Simulation summary

compound	symmetry	lab value	theory	result
GeBr2	P-3m1	GeBr2 (P21/c): volume = 30.49 Å³/atom (diffraction)	r2SCAN+rVV10	volume per atom 29.1 Å3/atom
MgNi2Sn2	P-3m1	-	r2SCAN	modulus of rigidity (G) 57 GPa; Young's modulus E 145 GPa
CsPbScO4	P2_1/m	-	HSE06	calculated Eg (direct) 3.05 eV
NiMnS2	P-3m1	-	r2SCAN	volume per atom 16.3 Å3/atom
CsZnBrCl3	P1	-	HSE06	calculated E_gap 3.50 eV
hexagonal lithium iodide	-	LiI (Fm-3m): volume = 27.00 Å³/atom (diffraction)	HSE06	volume per atom 33.0 Å3/atom
cobalt iodide	I-43m	CoI2 (CdI2 type, P-3m1): formation enthalpy = -21 kcal/mol (298 K)	r2SCAN+U	ΔHf -0.31 eV per atom
Ni2Co3O8	R-3m	-	HSE06	electronic band gap at the HSE06 level 0.00 eV